Simulation summary

DFT (PBE) gives Sn6GeSi9 (R3m) (-1% uniaxial strain along [11-20]) a mean atomic volume of 25.9 Å3/atom.

MACE-MPA-0 (machine-learned potential) predicts that rhombohedral Sn₂SSe (R-3m, no. 166) has a mean atomic volume of 26.4 Å3/atom.

GFN1-xTB (tight binding) predicts that ZrTi4N5 (C2/m) (-2% uniaxial strain along [010]) has a mean atomic volume of 9.2 Å3/atom.

r2SCAN meta-GGA predicts that RuCo3Si8 (R-3m) (at 5 GPa) has a mean atomic volume of 12.8 Å3/atom.

r2SCAN meta-GGA gives LaZn2 (P6/mmm) a mean atomic volume of 22.8 Å3/atom. Measurements on LaZn2 (Imma) find a volume of 23.00 Å³/atom (diffraction).

r2SCAN meta-GGA predicts that perovskite barium stannate has a mean atomic volume of 14.2 Å3/atom. Measurements on it find a volume of 13.87 Å³/atom (diffraction).

rev-vdW-DF2 gives trigonal Ti₃WSSe₇ (P3m1, no. 156) a mean atomic volume of 21.2 Å3/atom.

PET-OMat-S (machine-learned potential) predicts that MAX-phase Ti₂CGe has a mean atomic volume of 13.4 Å3/atom.

GFN1-xTB (tight binding) gives W3HfS8 (P-6m2) a mean atomic volume of 18.1 Å3/atom.

DFT (PBEsol) gives hexagonal WHfN₂ (P-6m2, no. 187) (+1.5% biaxial strain parallel to (0001)) a mean atomic volume of 10.8 Å3/atom.

MACE-MPA-0 (machine-learned potential) predicts that rhombohedral zinc metasilicate (R32, no. 155) (+1% biaxial strain parallel to (0001)) has a mean atomic volume of 9.3 Å3/atom. In experiments on unstrained ZnSiO3 (C2/c), the volume is 11.05 Å³/atom (diffraction).

PET-OMat-S+D3(BJ) (machine-learned potential) predicts that monoclinic In₃P₂As (Cm, no. 8) (-1% biaxial strain parallel to (001)) has a mean atomic volume of 26.2 Å3/atom.

PET-MAD-S 1.6 (machine-learned potential) gives trigonal Zn₆HgMgS₈ (P3m1, no. 156) a mean atomic volume of 20.7 Å3/atom.

MACE-MPA-0 (machine-learned potential) gives V4Zn5 (I4/mmm) (-0.8% biaxial strain in the (001) plane) a mean atomic volume of 13.9 Å3/atom. Measurements on unstrained V4Zn5 (I4/mmm) find a volume of 14.22 Å³/atom (diffraction).

EAM (force field) gives tetragonal NiCo₂Pt (P4/mmm, no. 123) a mean atomic volume of 11.7 Å3/atom.

TPSS gives AuCu3-type Bi₃La a mean atomic volume of 31.1 Å3/atom.

TPSS predicts that L12 MnNi3 (Pm-3m) has a mean atomic volume of 11.0 Å3/atom. As measured, it has a volume of 11.60 Å³/atom (diffraction).

DFT (PBEsol) gives rhombohedral CoFe₄ (R-3m, no. 166) (-2.4% biaxial strain parallel to (0001)) (remark: doubtful) a mean atomic volume of 9.5 Å3/atom.

PBE+D3(BJ) gives 4H-silicon carbide (initial structure: P63mc, variant 1) a mean atomic volume of 10.4 Å3/atom. Measurements on SiC (27-layer polytype, R3m) find a volume of 10.34 Å³/atom (diffraction).

r2SCAN meta-GGA gives LiCuCl2 (R-3m) a mean atomic volume of 16.6 Å3/atom.

DFT-LDA predicts that tetragonal ZnSc₂Si (P4/mmm, no. 123) (at 4.5 GPa) has a mean atomic volume of 16.2 Å3/atom.

MACE-MPA-0 (machine-learned potential) gives monoclinic VTa₄C₅ (C2/m, no. 12) (at 3 GPa) a mean atomic volume of 10.7 Å3/atom.

DFT (PBE) predicts that monoclinic SiGe (P2₁/m, no. 11) has a mean atomic volume of 22.1 Å3/atom.

r2SCAN meta-GGA gives orthorhombic AlCuAgPt (Pmmm, no. 47) (under uniaxial strain of -1% in the [010] direction) a mean atomic volume of 14.4 Å3/atom.